Simulation summary

Within PBEsol, GeO8Si3 in Pmmm (applied [001]–[100] shear of +1.5%) is found to have a lowest zone-center optical phonon frequency (negative if imaginary) of 192.5 cm⁻¹.
Within PBEsol, CoNiSi4 in P4/mmm (-4.5% biaxial strain in the (001) plane) is found to have a lowest zone-center optical phonon frequency (negative if imaginary) of 213.3 cm⁻¹.
Within PW91, BrCd4PTe2 in Pmm2 is found to have a lowest zone-center optical phonon frequency (negative if imaginary) of 23.17 cm⁻¹.
Within PBEsol, rutile germanium(IV) oxide in P42/mnm (biaxial ε_∥ = -0.5%, (001) plane) is found to have a lowest zone-center optical phonon frequency (negative if imaginary) of 149.7 cm⁻¹, an average high-frequency dielectric constant of 4.386 and a long-wavelength index of refraction (isotropic average) of 2.094. In experiments on unstrained GeO2 (P42/mnm), the electronic permittivity is 4.4 (along c). In experiments on unstrained GeO2 (tetragonal, rutile, P42/mnm), the refractive index is 2.05.
Within MACE-MPA-0 (machine-learned potential), CIn2O in P-6m2 is found to have a lowest zone-center optical phonon frequency (negative if imaginary) of -84.44 cm⁻¹.
Al3N4Y in Cmmm was studied in PBE, where its lowest zone-center optical phonon frequency (negative if imaginary) equals 128.4 cm⁻¹.
A two-dimensional crystal of I2Sb was studied in MACE-MPA-0 (machine-learned potential), where its lowest zone-center optical phonon frequency (negative if imaginary) equals -59.95 cm⁻¹.
Within CHGNet 0.3.0 (machine-learned potential), beta-TaNO in P21/c (-1.2% uniaxial strain along [001]) is found to have a lowest zone-center optical phonon frequency (negative if imaginary) of 95.50 cm⁻¹.
Within PBEsol, PtNiSi in F-43m is found to have a lowest zone-center optical phonon frequency (negative if imaginary) of 190.3 cm⁻¹.
TiSi in Cmmm (-2.4% uniaxial strain along [001], other dimensions held) was studied in LDA, where its lowest zone-center optical phonon frequency (negative if imaginary) equals 161.9 cm⁻¹.
HfTiO4 in I-4m2 (at 10 GPa) was studied in PBE (remark: doubtful), where its lowest zone-center optical phonon frequency (negative if imaginary) equals -51.61 cm⁻¹.
Within PBE, SiSn in Pmm2 is found to have a lowest zone-center optical phonon frequency (negative if imaginary) of 43.75 cm⁻¹.
CdMgPt4 in P-6 was studied in SevenNet-0 (machine-learned potential), where its lowest zone-center optical phonon frequency (negative if imaginary) equals 54.48 cm⁻¹.
spinel cadmium aluminum selenide was studied in PBE, where its lowest zone-center optical phonon frequency (negative if imaginary) equals 71.50 cm⁻¹.
NNa2PPb in P4/mmm was studied in PET-OMat-S (machine-learned potential), where its lowest zone-center optical phonon frequency (negative if imaginary) equals -110.2 cm⁻¹.
B2N3Sc in R-3c was studied in rev-vdW-DF2, where its lowest zone-center optical phonon frequency (negative if imaginary) equals -205.4 cm⁻¹.
Within PBEsol, CuOTeY in Pmm2 is found to have a lowest zone-center optical phonon frequency (negative if imaginary) of 56.50 cm⁻¹.
CuAl in P-6m2 was studied in EAM (force field), where its lowest zone-center optical phonon frequency (negative if imaginary) equals 158.6 cm⁻¹.
Within MACE-MPA-0 (machine-learned potential), AsIn3Sb2 in I-4m2 is found to have a lowest zone-center optical phonon frequency (negative if imaginary) of 43.67 cm⁻¹.
PtAgCuAl in Pmmm was studied in MACE-MPA-0 (machine-learned potential), where its lowest zone-center optical phonon frequency (negative if imaginary) equals 94.55 cm⁻¹.
Within PET-OMat-S (machine-learned potential), HfSi4V2W in Pm is found to have a lowest zone-center optical phonon frequency (negative if imaginary) of 116.6 cm⁻¹.
InSbSe2Te in R3m (+2% biaxial strain in the (0001) plane, other dimensions held) was studied in MACE-MPA-0+D3(BJ) (machine-learned potential), where its lowest zone-center optical phonon frequency (negative if imaginary) equals 32.69 cm⁻¹.
Al4As4CdS in R3m was studied in PBEsol, where its lowest zone-center optical phonon frequency (negative if imaginary) equals 38.65 cm⁻¹.
Ag2O21Ta8 in C2/m was studied in SevenNet-l3i5 (machine-learned potential), where its lowest zone-center optical phonon frequency (negative if imaginary) equals 37.75 cm⁻¹.